Simulation summary

RbTa(AsO<sub>4</sub>)<sub>2</sub> (P-3, trigonal) by a hybrid's calculation of manganese's light (HSE06 ΔSCF on r2SCAN+U's structure, scaled to measurement) -> ²E → ⁴A₂ transition energy of Mn⁴⁺ 1.79 eV